ScAgZn$_{4}$ in P6$_{3}$mc / r²SCAN-L / computed band gap E$_{g}$: 0.00 eV
TiTa$_{2}$Ru$_{4}$Al(11$\bar{2}$0) in R$\bar{3}$m, 6.5 Å film / DFT (PBEsol) / computed band gap E$_{g}$: 0.00 eV
Zr$_{2}$TiPtS$_{8}$ in P2/m / GFN1-xTB (tight binding) / computed band gap E$_{g}$: 0.28 eV
PbSn$_{2}$Te$_{3}$(010) in Immm, 9.5 Å film / HSE06 hybrid DFT / computed band gap E$_{g}$: 0.81 eV
SrLaAu$_{3}$(110) in Cmcm, 7.9 Å film / r²SCAN+SOC / computed band gap E$_{g}$: 0.00 eV
HgZn$_{2}$S$_{3}$(110) in P2$_{1}$, 11.4 Å film / DFT (PBEsol) / computed band gap E$_{g}$: 1.60 eV
Ta₂NbWRu₂ (100) surface in Cmmm, 8.9 Å film / HISS / computed band gap E$_{g}$: 0.00 eV
Ti2Sn in I4/mmm / BEEF-vdW / computed band gap E$_{g}$: 0.00 eV
Fe$_{5}$Pt$_{2}$PdNi$_{2}$ in P4/mmm / EV93 / computed band gap E$_{g}$: 0.00 eV
La$_{5}$In$_{3}$(101) in I4/mcm, 13.8 Å film / HISS / computed band gap E$_{g}$: 0.00 eV
Cd2SPo in I-42d, (110) surface, 8.9 Å film / r2SCAN meta-GGA / computed band gap E$_{g}$: 1.49 eV
Pt$_{4}$NiCu$_{4}$, slab model of the (001) surface, about 7 Å thick (on the ordered crystal's own axes), with Ag for the outermost Cu / HSE06 hybrid DFT / computed band gap E$_{g}$: 0.00 eV
Ti$_{3}$MoGa$_{2}$(110) in P4/mmm, 6.8 Å film / r²SCAN+SOC / computed band gap E$_{g}$: 0.00 eV
ScAl$_{5}$N$_{6}$ in P31m / HISS / computed band gap E$_{g}$: 5.95 eV
Nb$_{5}$SiAs$_{2}$(101) in I4/mcm, 11.4 Å film / HSE06 hybrid DFT / computed band gap E$_{g}$: 0.00 eV
CdS(11$\bar{2}$0) in R3m, 10.3 Å film / HSE06 hybrid DFT / computed band gap E$_{g}$: 2.65 eV; vs expt.: bulk CdS (wurtzite, P63mc): band gap 2.5 eV
InAl$_{5}$Sb$_{2}$As$_{4}$ in Pm / HSE06@PBE / computed band gap E$_{g}$: 1.28 eV
Sc$_{2}$S$_{3}$(001) in Fddd, 16.4 Å film / HSE06 hybrid DFT / computed band gap E$_{g}$: 2.19 eV; vs expt.: bulk Sc2S3 (Fddd): band gap 2.53 eV (powder, diffuse reflection spectroscopy)
InGa$_{2}$AlP$_{4}$(11$\bar{2}$0) in P3m1, 5.9 Å film / HSE06 hybrid DFT / computed band gap E$_{g}$: 1.84 eV
RbNaZnS$_{2}$ in C2/c / HISS+SOC / computed band gap E$_{g}$: 3.87 eV
Zr$_{3}$C$_{2}$N(10$\bar{1}$0) in P$\bar{3}$m1, 11.4 Å film / HSE06 hybrid DFT / computed band gap E$_{g}$: 0.00 eV
rhombohedral GeHgO₃ in R3̄c, No. 167 / HSE06 hybrid DFT / computed band gap E$_{g}$: 1.71 eV
Ca$_{2}$PbSnO$_{6}$(010) in P2$_{1}$/c, 5.8 Å film / DFT (PBEsol) / computed band gap E$_{g}$: 1.26 eV
Sn3SiS6 in R3 / HSE06 hybrid DFT / computed band gap E$_{g}$: 1.31 eV